C15 cerium dialuminide; r2SCAN0 (remark: in its own antiferromagnetic order); total magnetic moment per atom 0.00 μB/atom
Fe3Al2Si4 (Cmcm); LDA; total magnetic moment per atom 0.00 μB/atom
NiGd (Cmcm); AM05 (remark: in its own antiferromagnetic order); total magnetic moment per atom 0.00 μB/atom [experimental value: saturation moment per atom 3.6 μB (orthorhombic CrB type, earlier magnetization measurement)]
CeB4 (P4/mbm); SCAN (remark: in its own antiferromagnetic order); total magnetic moment per atom 0.00 μB/atom